Simulation summary

Al5P2As2Bi (space group R3m), under biaxial strain of -0.5% in the (0001) plane by PBEsol => calculated band-gap energy 0.00 eV
CaSnSe2 (space group R-3m), on the lattice of SrSnSe2 by r2SCAN => calculated band-gap energy 1.32 eV
Ti3AlN (space group Pm-3m) by HISS => calculated band-gap energy 0.00 eV
LaHg3Al (space group I4mm) by r2SCAN+SOC => calculated band-gap energy 0.00 eV
Zn3HgSn8 (space group Pm-3m) by LDA => calculated band-gap energy 0.00 eV
SrAg2PbCl6 (space group R-3) by GW (G₀W₀@PBE) => calculated band-gap energy 4.86 eV
BaSrAgBi (space group F-43m), under biaxial strain of +3% in the (111) plane by HLE16 => calculated band-gap energy 0.25 eV
CoAl4 (space group R-3m) by PBEsol+SOC => calculated band-gap energy 0.00 eV
CaLaZr2O6 (space group R32) by HSE06 => calculated band-gap energy 0.00 eV
Ga6P2As3Sb (space group P-4m2) by HISS => calculated band-gap energy 1.71 eV
Hf3ZrCN3 (space group P3m1) by TPSS => calculated band-gap energy 0.00 eV
Ga2AlB2As5 (space group R3m) by HSE06 => calculated band-gap energy 0.89 eV
In2SSe2 (space group R-3m) by DD-RSH-CAM => calculated band-gap energy 1.18 eV
KSnFI2 (space group P21/m), under biaxial strain of -1.5% in the (001) plane by r2SCAN+D3(BJ) => calculated band-gap energy 3.05 eV
ordered Pd4Sn0.5Ge0.5 (space group C2/m) by rev-vdW-DF2 => calculated band-gap energy 0.00 eV
Ba3MgO4 (space group Pm-3m) by r2SCANh => calculated band-gap energy 1.79 eV
PdAuIn2 (space group Immm) by PBEsol => calculated band-gap energy 0.00 eV
L12 TiIr3, under biaxial strain of +2% in the (001) plane by PBEsol => calculated band-gap energy 0.00 eV
ordered Ga0.75Al0.25P (space group Amm2), using the Ga3AlAs4 cell parameters by PBEsol => calculated band-gap energy 1.04 eV
NaHgBiS4 (space group I-4) by PBEsol => calculated band-gap energy 0.74 eV
LuCu4Au (space group F-43m) by HSE06 => calculated band-gap energy 0.00 eV
In2CH2 (space group P-3m1) by HSE06 => calculated band-gap energy 1.80 eV
SrRu2O6 (space group P-31m), [1-100], [0001] shear strain component = +2.25% by LDA => calculated band-gap energy 0.00 eV [experimental value: unstrained SrRu2O6 (P-31m): band gap = 0.4 eV (single crystal, 10 K, Ru L3 RIXS)]
Sn3GeSi6 (space group R3m) by MS0 => calculated band-gap energy 0.38 eV